Simulation summary

## lithium copper bismuth sulfide (LiCu2BiS4) (I-42m), biaxial ε_∥ = +0.75%, (001) plane
PET-MAD-S 1.6 (machine-learned potential) results
lowest zone-center optical phonon frequency (negative if imaginary): 74.89 cm⁻¹

## rubidium silver iridium fluoride (Rb2AgIrF6) (Fm-3m)
ωB97X results
calculated min. direct gap: 9.178 eV

## aluminum gallium nitride (Al4GaN5) (Immm)
PBEsol results
static dielectric constant κ: 22.4

## In5P2As2Sb (Cm)
PBEsol results
polycrystalline shear modulus in the Voigt-Reuss-Hill approximation: 27.08 GPa
Hill Young's modulus E_H: 70.01 GPa
Hill-averaged Poisson ratio: 0.292
empirical Vickers hardness estimate: 4.089 GPa
longitudinal sound speed in the polycrystalline material: 4.154 km/s
transverse acoustic velocity v_T in polycrystalline form: 2.250 km/s

## BaCaCu4Si4N2 (Cmmm)
PBEsol results
mean atomic volume: 15.4 A^3/atom

## A15 Nb3Ir
PBEsol results
mean atomic volume: 16.7 A^3/atom
experiment: volume 16.92 Å³/atom (diffraction)

## intermetallic ZrNiCu4 (F-43m), at the lattice parameters of ZrAuCu4
PBEsol results
remark: doubtful: two programs disagree under PBEsol
direction-averaged Drude plasma frequency: 2.365 eV
mean ρ_0 × λ over crystal directions: 31.61 10⁻¹⁶ Ω m²

## Ge3S4Te2 (P3m1)
HSE06 results
DOS within ~0.2 eV of E_F: 0.393 states/eV per atom

## LuScSi2O7 (C2)
revPBE0 results
remark: doubtful: it includes the strain energy of another functional's geometry
enthalpy of mixing ΔH_mix from the C2/m end members Sc2Si2O7 and Lu2Si2O7: 1.489 meV atom⁻¹

## orthorhombic perovskite strontium zirconate (Pnma), biaxial ε_∥ = -1%, (001) plane
r2SCAN results
E_strained − E_unstrained: 2.509 meV atom⁻¹
avg. in-plane stress (+ = tension): -2.925 GPa

## kotulskite (PdTe) (P63/mmc), +1% biaxial strain in the (0001) plane
N12 results
remark: without LO-TO splitting
top zone-centre optical mode: 193 cm⁻¹

## KLi2BiS4 (I-42m)
PBEsol results
compression modulus: 26 GPa

## gold antimonide (AuSb) (P6_3/mmc)
LDA results
DOS within ~0.2 eV of E_F: 0.375 states/eV per atom
mean Fermi velocity ⟨v_F⟩: 8.740 10⁵ m/s

## indium gallium arsenide (In5GaAs6) (P31m), at the lattice parameters of In5GaP6
AK13 results
calculated min. direct gap: 1.269 eV

## gold gallium selenide (AuGaSe2) (P4_2/m), (110)-plane biaxial strain: +2%, cell clamped out of plane
HSE06 results
lowest zone-center optical phonon frequency (negative if imaginary): 43.64 cm⁻¹

## Mg4AuAg2 (R-3m)
r²SCAN+SOC results
mean atomic volume: 19.5 A^3/atom

## SrLaNaSSe2 (Cmcm)
SOGGA results
remark: doubtful: it includes the strain energy of another functional's geometry
formation energy: -1.65 eV per atom

## AsSAt (P2_1/m)
HSE06 results
calculated electronic band gap: 1.66 eV

## intermetallic TiMo2Ru (Immm)
PET-MAD-S 1.6 (machine-learned potential) results
polycrystalline shear modulus in the Voigt-Reuss-Hill approximation: 72.90 GPa
Hill Young's modulus E_H: 191.7 GPa
Hill-averaged Poisson ratio: 0.315
longitudinal sound speed in the polycrystalline material: 5.387 km/s
transverse acoustic velocity v_T in polycrystalline form: 2.801 km/s
Debye temperature from elastic constants: 376.5 K

## intermetallic TaW4 (R-3m)
HSE06 results
calculated electronic band gap: 0.00 eV

## copper mercury gallium selenide (CuHg2GaSe4) (I-4)
HSE06 results
electron band mass: 0.05 m0

## scandium gallium aluminum nitride (ScGa2AlN4) (Cmmm)
TPSS results
remark: doubtful
hole effective mass m_h* harmonically averaged over directions: 0.661 m0

## intermetallic AuSn2In (I4/mmm)
PBEsol results
out-of-plane (c-axis) ρλ product: 8.841 10⁻¹⁶ Ω m²

## cesium scandium selenide (CsScSe2) (R3m)
r2SCAN results
formation energy: -1.83 eV per atom